Within B1WC, MoSTe in R3m (+2% biaxial strain in the (0001) plane) is found to have a theoretical direct gap Eg,dir of 1.936 eV.
Within DD-RSH-CAM, MgAg2SiS4 in I-4 is found to have a theoretical direct gap Eg,dir of 3.834 eV.
Mg2ZnCdTe4 in I-4 was studied in DSH, where its theoretical direct gap Eg,dir equals 3.003 eV.
Cs2K3NaH4Cl2 in C2 was studied in hybrid DFT (HSE06), where its theoretical direct gap Eg,dir equals 3.432 eV.
Sr2PbO4 in Pbam was studied in r2SCAN+rVV10, where its theoretical direct gap Eg,dir equals 2.064 eV. Measurements on Sr2PbO4 (Pbam) find an optical gap of 1.75 eV (roughly, at room temperature, by diffuse reflectance, on a powder).
MgCdZnO3 in P3m1 (at 15 GPa) was studied in hybrid DFT (HSE06), where its theoretical direct gap Eg,dir equals 1.959 eV.
KAg3ZrSe4 in P-43m (+1.6% uniaxial strain along [110]) was studied in hybrid DFT (HSE06), where its theoretical direct gap Eg,dir equals 2.804 eV, its E(ε) − E(0) equals 0.276 meV atom⁻¹ and its uniaxial stress (+ tensile, − compressive) equals 0.179 GPa.
Within mBEEF, Be2Ge2P3Sb in C2 is found to have a theoretical direct gap Eg,dir of 1.268 eV.
Mg4GeTe3S2 in Cm (on the lattice of Mg4GeSe3S2) was studied in hybrid DFT (HSE06), where its theoretical direct gap Eg,dir equals 0.961 eV.
Within hybrid DFT (HSE06), Sr2CaSnTe2Se2 in P2/m (+3.6% shear strain between [001] and [010]) is found to have a theoretical direct gap Eg,dir of 2.313 eV.
Within EV93, SrMg2H6 in P4/mmm is found to have a theoretical direct gap Eg,dir of 3.579 eV.
CaAl2Si2-type BaMg2As2 in P-3m1 was studied in hybrid DFT (HSE06), where its theoretical direct gap Eg,dir equals 2.176 eV.
Within DFT (PBEsol), Ba4SSe3 in R-3m is found to have a theoretical direct gap Eg,dir of 2.027 eV.
ZnSeO4 in I41/a (on the lattice of ZnMoO4) was studied in hybrid DFT (HSE06), where its theoretical direct gap Eg,dir equals 3.641 eV.
Within DD-RSH-CAM+SOC, GaAsO3 in R3m is found to have a theoretical direct gap Eg,dir of 7.016 eV.
Within DFT (PBEsol), LuSc3GaN5 in R3m is found to have a theoretical direct gap Eg,dir of 1.104 eV.
Within hybrid DFT (HSE06), LuSF in P4/nmm is found to have a theoretical direct gap Eg,dir of 2.339 eV.
In4GaPAs4 in Imm2 was studied in HISS, where its theoretical direct gap Eg,dir equals 1.040 eV.
Within vdW-DF-cx, Sr2TeI2 in P-3m1 is found to have a theoretical direct gap Eg,dir of 3.556 eV.
Within sX-LDA, GeSi2 in I41/amd (+1% uniaxial strain along [100]) is found to have a theoretical direct gap Eg,dir of 0.645 eV.
Within WC, MgCd2S3 in P3m1 (+3.6% biaxial strain in the (0001) plane) is found to have a theoretical direct gap Eg,dir of 1.263 eV.
BN in F-43m was studied in LMBJ, where its theoretical direct gap Eg,dir equals 10.36 eV. Experiment gives BN (hexagonal (layered), P63/mmc) a smallest direct gap of 6.42 eV (film, 300 K, photocurrent excitation spectroscopy).
C2Cl4S2 in P21/c (at 6 GPa) was studied in GW (G0W0@HSE06), where its theoretical direct gap Eg,dir equals 5.066 eV.
Within WC, Mg3Ga2O6 in R3m (-2.4% biaxial strain in the (0001) plane, other dimensions held) is found to have a theoretical direct gap Eg,dir of 2.993 eV.
Within DFT (r2SCAN), Pb3ZnSTe3 in Amm2 is found to have a theoretical direct gap Eg,dir of 1.065 eV.
Within DFT (r2SCAN), In5AsSb4 in I-4m2 (on the lattice of Ga5AsSb4) is found to have a theoretical direct gap Eg,dir of 0.765 eV.
Within GW (G0W0@HSE06), LiInTe2 in P-3m1 (-1.5% uniaxial strain along [11-20]) is found to have a theoretical direct gap Eg,dir of 1.669 eV. Experiment gives unstrained LiInTe2 (chalcopyrite, I-42d) a band gap of 1.46 eV.
Within hybrid DFT (HSE06), Cu2CdSiS3Se in Cm is found to have a theoretical direct gap Eg,dir of 2.091 eV and a mh* (harmonic average over directions) of 0.487 m_e.
Within DFT (PBEsol), LiCdPTe4 in I-4 (-0.8% uniaxial strain along [110]) is found to have a theoretical direct gap Eg,dir of 0.996 eV.
MgS in R3m was studied in GW (G0W0@r2SCAN), where its theoretical direct gap Eg,dir equals 5.454 eV.
Ta2WO8 in Cm (on the lattice of V2WO8) was studied in hybrid DFT (HSE06), where its theoretical direct gap Eg,dir equals 3.542 eV.
Rb2AuBr in Cmcm was studied in hybrid DFT (HSE06), where its theoretical direct gap Eg,dir equals 0.812 eV.